GGA-PBEsol predicts that Co₃Cu (P-3m1) ((11-20)-plane biaxial strain: -1.5%) has a net spin moment of 1.15 μ_B/atom.
PET-OMat-S (machine-learned potential) gives BaBi₂Mg₂ (P-3m1) a lowest zone-center optical phonon frequency (negative if imaginary) of 47.33 cm⁻¹.
SCAN gives fcc Au a mean atomic volume of 17.4 Å³/atom. In the lab, Au (Fm-3m) shows a volume of 16.96 Å³/atom (diffraction).
GGA-PBE gives PdSi₂Ti (Pmmm) a density of electronic states g(E) within roughly 0.2 eV on either side of the Fermi level of 0.464 states/eV per atom and an average vF of 4.582 10⁵ m/s.